Simulation summary

| Formula | Symmetry | System | Functional | Remark | Result | experiment |
|---|---|---|---|---|---|---|
| monoclinic indium niobate | - | La_Nb defect, 1 out of 4 | hybrid DFT (HSE06) | - | theoretical widest gap near the Fermi level 3.352 eV; theoretical gap between filled and empty levels 0.000 eV; net spin moment of the cell 2 μB; largest spin moment on one atom 0.458 μB | - |
| MgO | Fm-3m | Nb substituting for Mg, 12.5% Nb | MGGAC | - | theoretical widest gap near the Fermi level 3.954 eV; theoretical gap between filled and empty levels 0.956 eV | undoped MgO (NaCl type, Fm-3m): band gap = 8.0 eV |
| MgY2HfO6 | P21/c | neutral O vacancy (site 3 of 3), 40-atom cell | HISS | - | theoretical widest gap near the Fermi level 4.160 eV; theoretical gap between filled and empty levels 2.905 eV | - |
| orthorhombic perovskite scandium aluminate | - | Er_Sc defect, 1 out of 8 | hybrid DFT (HSE06) | doubtful | theoretical widest gap near the Fermi level 6.566 eV | - |
| wurtzite-stannite copper zinc silicon sulfide | - | - | DD-r2SCANH | - | theoretical widest gap near the Fermi level 2.869 eV; theoretical gap between filled and empty levels 2.869 eV | band gap = 3.25 eV (orthorhombic, wurtzite-derived) |
| monoclinic gallium(III) sulfide | No. 9 | As_S defect (site 1 of 3), 1 out of 24 | hybrid DFT (HSE06) | - | theoretical widest gap near the Fermi level 1.419 eV; theoretical gap between filled and empty levels 1.200 eV; net spin moment of the cell 1 μB; largest spin moment on one atom 0.431 μB | undoped Ga2S3 (Cc): band gap = 3.2 eV |
| Ga5 In1 P6 | No. 25 | neutral V_Ga defect (site 2 of 3), 24-atom simulation cell | WC | - | theoretical widest gap near the Fermi level 1.042 eV; theoretical gap between filled and empty levels 0.000 eV | - |
| Al1 Ga5 P5 Sb1 | No. 25 | Te_P defect (site 2 of 5), 1 out of 20 | DFT-PBEsol | - | theoretical widest gap near the Fermi level 0.562 eV; theoretical gap between filled and empty levels 0.000 eV | - |
| Ca2SnS4 | Ama2 | neutral S vacancy (site 3 of 3), 28-atom cell | vdW-DF3-opt2 | - | theoretical widest gap near the Fermi level 2.083 eV; theoretical gap between filled and empty levels 2.083 eV | undoped Ca2SnS4 (orthorhombic): band gap = 2.32 eV |
| As2 Au3 Cs1 Rb2 | No. 166 | - | DFT (r2SCAN) | - | theoretical widest gap near the Fermi level 1.492 eV; theoretical gap between filled and empty levels 1.492 eV | - |
| Cd1 Hg2 S3 | No. 119 | neutral Sᵢ defect, 30-atom simulation cell | hybrid DFT (HSE06) | - | theoretical widest gap near the Fermi level 0.865 eV; theoretical gap between filled and empty levels 0.865 eV | - |
| indium vanadate (InVO₄) | No. 63 | Ga_V defect, 1 out of 6 | hybrid DFT (HSE06) | - | theoretical widest gap near the Fermi level 2.670 eV; theoretical gap between filled and empty levels 2.670 eV; net spin moment of the cell 2 μB; largest spin moment on one atom 0.824 μB | - |
| Cd3ZnSe4 | Amm2 | neutral Zn vacancy, 32-atom cell | HLE17 | - | theoretical widest gap near the Fermi level 1.745 eV; theoretical gap between filled and empty levels 0.000 eV | - |
| RbAg2FeV2O8 | P-3 | - | DD-RSH-CAM | not the ground state | theoretical widest gap near the Fermi level 4.829 eV; theoretical gap between filled and empty levels 4.829 eV; largest spin moment on one atom 4.414 μB | ordered moment = 3.3 μB (for Fe, 1.5 K, neutron powder diffraction) |
| beta-magnesium molybdate | No. 12 | Ga_Mg defect (site 2 of 2), 12.5% Ga doping | hybrid DFT (HSE06) | - | theoretical widest gap near the Fermi level 3.418 eV; theoretical gap between filled and empty levels 1.400 eV; net spin moment of the cell 1 μB | MgMoO4 (C2/m): optical gap = 4.97 eV (the energy at which the edge's Urbach tails converge, from 100 to 500 K, by optical absorption, on a single crystal) |
| KBaHgSb | F-43m | - | r2SCAN+SOC | - | theoretical widest gap near the Fermi level 1.005 eV; theoretical gap between filled and empty levels 1.005 eV | - |
| moganite (silica) | - | - | DD-RSH-CAM | - | theoretical widest gap near the Fermi level 10.94 eV; theoretical gap between filled and empty levels 10.94 eV | SiO2 (quartz, P3121): band gap = 9.0 eV (approximate) |
| Ag1 Ga1 Se4 Zn2 | No. 6 | Sn_Ga defect, 1 out of 4 | DFT (LDA) | doubtful: the moment doesn't fit the electron count, so bands are partly filled on this k-mesh | theoretical widest gap near the Fermi level 0.655 eV; theoretical gap between filled and empty levels 0.000 eV | - |
| ordered W₀.₄Mo₀.₆S₀.₄Se₁.₆ | - | vanadium substitutional on Mo (site 3 of 3) in a sheet, 1 out of 6 | SCAN+rVV10 | - | theoretical widest gap near the Fermi level 1.379 eV; theoretical gap between filled and empty levels 0.000 eV | - |
| Pb4Sn3S2Te5 | P1 | Li substituting for Sn (next to 3 S and 3 Te), 1 in 6 | hybrid DFT (HSE06) | - | theoretical widest gap near the Fermi level 0.457 eV; theoretical gap between filled and empty levels 0.000 eV | - |
| 1T-HfS2 | P-3m1 | Er substituting for Hf, 1 in 9 | HSE06+D3(BJ) | doubtful | theoretical widest gap near the Fermi level 1.610 eV; net spin moment of the cell 2.25 μB; largest spin moment on one atom 2.966 μB | undoped HfS2 (P-3m1): band gap = 1.9 eV |
| Mg1 O6 Pt3 | No. 65 | Na_Mg defect, 1 out of 6 | optB88-vdW | - | theoretical widest gap near the Fermi level 0.626 eV; theoretical gap between filled and empty levels 0.000 eV | - |
| 15R-silicon carbide | No. 160 | Ge_Si defect (site 5 of 5), 1 out of 35 | revPBE0 | doubtful: the cell isn't fully relaxed | theoretical widest gap near the Fermi level 3.622 eV; theoretical gap between filled and empty levels 3.622 eV | undoped SiC (15R, R3m): band gap = 2.9 eV (300 K) |
| Ag1 Ba2 O4 Sc1 | No. 123 | - | hybrid DFT (HSE06) | - | theoretical widest gap near the Fermi level 3.179 eV; theoretical gap between filled and empty levels 3.179 eV | - |
| Ca2 Mn2 O2 S1 Se1 | No. 1 | Cu_Mn defect (9-fold site), 1 out of 8 | BEEF-vdW | - | theoretical widest gap near the Fermi level 1.473 eV; theoretical gap between filled and empty levels 0.052 eV | - |
| alpha-molybdenum trioxide | No. 62 | As_Mo defect, 12.5% As doping | hybrid DFT (HSE06) | - | theoretical widest gap near the Fermi level 2.542 eV; theoretical gap between filled and empty levels 2.542 eV; net spin moment of the cell 1 μB; largest spin moment on one atom 0.736 μB | undoped MoO3 (orthorhombic, Pnma): band gap = 3.03 eV (powder, UV-vis diffuse reflectance) |
| ordered Cd₀.₁₂₅Hg₀.₇₅Zn₀.₁₂₅S | No. 111 | - | HISS | - | theoretical widest gap near the Fermi level 1.305 eV; theoretical gap between filled and empty levels 1.305 eV | - |
| Cd4 Se1 Te6 Zn3 | No. 160 | neutral Te_Cd defect (site 1 of 4), 42-atom simulation cell | SOGGA | - | theoretical widest gap near the Fermi level 0.216 eV; theoretical gap between filled and empty levels 0.216 eV | - |
| Cr1 F6 Mo1 | No. 148 | neutral Mo_Cr defect, 32-atom simulation cell | r2SCANh | doubtful: the run may have ended in a false, metastable or unconverged electronic or spin state | theoretical widest gap near the Fermi level 1.915 eV; theoretical gap between filled and empty levels 1.915 eV; net spin moment of the cell 22 μB | - |
| ordered Cd₀.₂₅Hg₀.₂₅Zn₀.₅Te | No. 25 | neutral V_Zn defect, 32-atom simulation cell | hybrid DFT (HSE06) | - | theoretical widest gap near the Fermi level 1.340 eV; theoretical gap between filled and empty levels 0.000 eV | - |
| pseudo-hollandite TlCr₅S₈ | - | neutral V_Cr defect (site 2 of 3), 28-atom simulation cell | HSEsol | not the ground state; doubtful | theoretical widest gap near the Fermi level 0.755 eV; theoretical gap between filled and empty levels 0.090 eV | - |
| Cu2SiS3 | Cmc21 | Fe substituting for Si, 1 in 6 | hybrid DFT (HSE06) | - | theoretical widest gap near the Fermi level 1.182 eV; theoretical gap between filled and empty levels 0.000 eV; net spin moment of the cell 4 μB; largest spin moment on one atom 3.729 μB | undoped Cu2SiS3 (phase not stated): band gap = 2.56 eV |